Q: What does r2SCANh give for rutile TiO2 (P42/mnm)?
A: The calculated band gap is 3.07 eV.
When it is measured, the band gap is 3.03 eV (rutile).

Task: estimate the r2SCAN meta-GGA result for Cd3 In3 Mg2 (P1).
Answer: calculated band gap 0.00 eV

Q: What does r2SCAN meta-GGA give for Ge-I?
A: The calculated band gap is 0.31 eV.

Task: estimate the HSE06 hybrid DFT result for GeSi3 (P21/m).
Answer: calculated band gap 0.91 eV

Q: What does HSE06@PBE give for a two-dimensional crystal of Ga1 In5 Se1 Te5?
A: The calculated band gap is 1.82 eV.

Task: estimate the PBEsol+D3 result for a two-dimensional crystal of S4 Se2 Sn3 (P-1) (N = 2 layers).
Answer: calculated band gap 1.12 eV

Q: What does AM05 give for the (001) surface of KNiS2 (C2/c) (10.2 Å film)?
A: The calculated band gap is 0.00 eV.

Task: estimate the RPBE result for the (001) surface of PbBi (Fm-3m) (6.4 Å film).
Answer: calculated band gap 0.00 eV